Calculated properties

scandium hafnium boride Sc2HfB6 [P6/mmm] / r²SCAN / R at λ = 450 nm 46 % / R at λ = 550 nm 38 % / R at λ = 633 nm 30 % / R at λ = 650 nm 28 %
ScZrRh6 intermetallic [P63/mmc] / r²SCAN / absorptive part of the interband relative permittivity at 0.5 eV 123 / absorptive part of the interband relative permittivity at 0.75 eV 86 / absorptive part of the interband relative permittivity at 1 eV 65 / absorptive part of the interband relative permittivity at 1.25 eV 50 / absorptive part of the interband relative permittivity at 1.5 eV 37 / absorptive part of the interband relative permittivity at 2 eV 22
cyclopentadienylzirconium tribromide (ZrC5H5Br3) [P-1] / r2SCAN+rVV10 / elastic stiffness C11 38.5 GPa / elastic stiffness C12 4.4 GPa / elastic stiffness C13 12.8 GPa / elastic stiffness C22 22.3 GPa / elastic stiffness C23 11.3 GPa / elastic stiffness C33 29.5 GPa
rubidium manganese bromide Rb2MnBr5 [I4mm] / HSE / calculated E_g (direct) 1.38 eV
silver oxide Ag3O [P21/m] / r²SCAN / average volume per atom 15.1 Å^3/atom; vs experiment: Ag3O (P-31m): volume 15.16 Å³/atom (diffraction)
Ni2CaGeSi [I4mm] / r²SCAN / absorptive part of the interband relative permittivity at 3 eV 10 / absorptive part of the interband relative permittivity at 5 eV 6.5
strontium magnesium germanide SrMg5Ge2 [Immm] / r²SCAN / real part of the dielectric function at 633 nm 8.1 / ε″(633 nm) 24
thorium uranium oxide ThUO4 [R-3m] / r2SCAN+U / average volume per atom 14.2 Å^3/atom
Mn3NiIr4 [Pmmm] / r²SCAN / site-projected magnetic moment of Ni 0.55 Bohr magnetons
FrVOF3 [Pbam] / r2SCAN+U / EFG tensor eigenvalue V_zz for O -2.36 ×10²¹ V/m² / O quadrupolar asymmetry parameter η_Q 0.52 / magnitude of C_Q(O) 1.46 MHz / highest NQR transition frequency for O 0.418 MHz
C17H12MnNO4 [P-1] / r2SCAN+rVV10 / E_f -0.22 eV/atom
Ac2SrH4S2 [I4/mmm] / r2SCAN + SOC / valence-band spin splitting 0.00 meV / valence-band spin-splitting coefficient α 0.00 eV Å / conduction-band spin splitting 0.00 meV / spin-splitting strength α in the conduction band 0.00 eV Å
cesium lead gallium fluoride Cs2PbGa3F12 [R-3m] / r²SCAN / density of states at the Fermi level with spin-orbit coupling 0.38 per eV per atom
calcium scandium zirconium arsenide Ca2ScZrAs4 [P2/m] / r²SCAN / B_0 72 GPa
NiCuZn intermetallic [C2/c] / r²SCAN / average QTAIM atomic volume of Ni 11.9 Å³ / average QTAIM atomic volume of Cu 11.6 Å³ / average QTAIM atomic volume of Zn 11.3 Å³
Zr4Sn intermetallic [Imma] / r²SCAN / small-sphere absorption in water over the 400–700 nm range 14 μm²/μm³ / small-sphere absorption in water over the 700–1350 nm range 4.8 μm²/μm³
MgCuBa2Sb2F14 [P-1] / r2SCAN+U / EFG tensor eigenvalue V_zz for Mg -1.08 ×10²¹ V/m² / Mg quadrupolar asymmetry parameter η_Q 0.29 / magnitude of C_Q(Mg) 5.17 MHz / highest NQR transition frequency for Mg 1.53 MHz
Pd6Cu3Ag2 intermetallic [R-3m] / r²SCAN / average QTAIM atomic volume of Pd 15.6 Å³ / average QTAIM atomic volume of Cu 11.7 Å³ / average QTAIM atomic volume of Ag 15.2 Å³
Ni2SrTeO6 [R3] / r2SCAN+U / B_0 138 GPa
IrLaAsF [P4/nmm] / r²SCAN / per-atom electron population of the occupied As(4s) states 1.5 / centre of gravity of the occupied As 4s states with respect to the Fermi energy -12.41 eV / per-atom electron population of the occupied As(4p) states 3.4 / centre of gravity of the occupied As 4p states with respect to the Fermi energy -4.77 eV / per-atom electron population of the occupied F(2p) states 5.5 / centre of gravity of the occupied F 2p states with respect to the Fermi energy -7.39 eV
copper antimony ditelluride (CuSbTe2) [Pna21] / r2SCAN+rVV10 / average Bader charge of Cu 0.21 e / average Bader charge of Sb 0.53 e / average Bader charge of Te -0.37 e
SrSnP [P4/nmm] / r2SCAN+rVV10 / reflection dip wavelength λ_dip 410 nm / dip reflectance 27 %
MoS2O8 [P-1] / r2SCAN+U+rVV10 / magnetic transition temperature from mean-field theory (MFT) 55 K / Θ_CW 55 K / spin wave (SW) bandwidth W_SW 29 meV / spin-wave exchange stiffness D 7.4 meV Å² / exchange stiffness coefficient 0.04 pJ/m
Ag4Au intermetallic [C2/m] / r²SCAN / elastic stiffness C46 10.6 GPa
strontium ruthenium zinc carbide SrRu2Zn2C [P4/mmm] / r²SCAN / real part of the dielectric function at 633 nm 8.5 / ε″(633 nm) 15
CaLaCuAg intermetallic [F-43m] / r²SCAN / average QTAIM atomic volume of Ca 14.9 Å³ / average QTAIM atomic volume of La 24.9 Å³ / average QTAIM atomic volume of Cu 27.9 Å³ / average QTAIM atomic volume of Ag 31.5 Å³
Ni2TeSe [R3m] / HSE / calculated E_gap 0.00 eV
dimanganese nitride (Mn2N) [P42/mnm] / r²SCAN / shear modulus μ 67.5 GPa / Young modulus 171 GPa / Poisson coefficient 0.27 / density 6.03 g/cm3 / modulus of hydrostatic compression 124 GPa / universal anisotropy index A^U 2.3; vs experiment: Mn2N (phase not stated): density 6.51 g/cm³ (X-ray)
double perovskite Ti2FeCaO6 / r2SCAN+U shifted to the HSE06 gap / calculated absorption onset energy minus bandgap 0.52 eV / optical absorption edge at 10 μm⁻¹ (direct transitions only) 3.61 eV / optical absorption coefficient for vertical transitions at a wavelength of 589 nm 0.46 per μm / limiting efficiency of a 0.5-micrometre-thick solar cell based on the direct absorption spectrum 14.4 %
Ni14IrSn intermetallic [Amm2] / r²SCAN / density of electronic states at ε_F 1.11 per eV per atom
Ba2SrPd4Bi3 intermetallic [P-4m2] / r2SCAN+rVV10 / absorptive part of the interband relative permittivity at 3 eV 9.7 / absorptive part of the interband relative permittivity at 5 eV 6.8
LaS3H3 [P63/m] / r²SCAN / energy above the convex hull 0.0 meV/atom / cohesion energy 3.86 eV/atom / density 3.17 g/cm3